DFT results

DFT (PBEsol) predicts that a sheet of Sb2S3 (-1% biaxial strain in its plane) has an energy relative to the unstrained structure of 1.737 meV atom⁻¹ and an average in-plane stress (tensile positive) of -1.070 N/m. PBE+D3(BJ) predicts that InSb3Te6 in Cm, No. 8 (shear strain of +5.4% between the [001] and [010] directions) has a computed VBM–CBM gap of 0.00 eV. DFT (PBE) predicts that GeTe2Zn in P4/mmm, No. 123 (in the unit cell of ZnCdTe2) has a density of states within about 0.2 eV of the Fermi energy of 0.269 states/eV per atom and a mean magnitude of the group velocity on the Fermi surface of 5.243 10⁵ m/s. DFT-LDA gives ordered InSe0.5S0.5 in P2_1/m, No. 11 (remark: doubtful: the gap is so narrow that the bands may be inverted) an electron effective mass of 0.18 m0. AM05 predicts that ordered Hf1.5Zr0.5N in Amm2, No. 38 (P = 20 GPa) has a mean atomic volume of 14.0 Å³/atom. RPBE predicts that BNbRu in P-62m, No. 189 has a density of states within about 0.2 eV of the Fermi energy of 0.647 states/eV per atom. DFT-LDA gives BN2Sc in P-6m2, No. 187 a density of states within about 0.2 eV of the Fermi energy of 0.442 states/eV per atom and a mean magnitude of the group velocity on the Fermi surface of 1.793 10⁵ m/s. DFT (r2SCAN) gives O6PbSnSrTi in Pmm2, No. 25 (remark: doubtful) an electron effective mass of 1.13 m0. PBE+D3(BJ) gives edgarbaileyite (Hg6O7Si2) (uniaxially strained by +1.6% along [100]) an a of 12.12 Å, a b-axis lattice constant of 7.535 Å, a lattice parameter c of 6.152 Å, a ρ of 8.794 g/cc, an average nearest-neighbour interatomic distance of 1.866 Å and a minimum first-shell coordination distance d_min of Si of 1.635 Å. Experimentally, Hg6O7Si2 (C2/m) has a = 11.725, b = 7.698, c = 5.967 Å (Guinier X-ray powder diffraction, on the paper's own axes). Experimentally, unstrained Hg6O7Si2 (edgarbaileyite, C2/m) has a density of 9.4 g/cm³ (directly measured). DFT (PBE) predicts that Al3GaIn2P6 in P3m1, No. 156 has a mean atomic volume of 22.6 Å³/atom. PBE+U gives MnNa5O5 in C2/c, No. 15 (magnetic moments reversed on every other (001) plane) a max. atomic spin moment ms of 2.307 μ_B and an energy referenced to the solution from a ferromagnetic initial guess of 2.49 meV per Mn atom. DFT (PBE) predicts that an atomically thin sheet of BiSbSe2Te (in-plane strain: +3%, biaxial) has a computed VBM–CBM gap of 0.68 eV.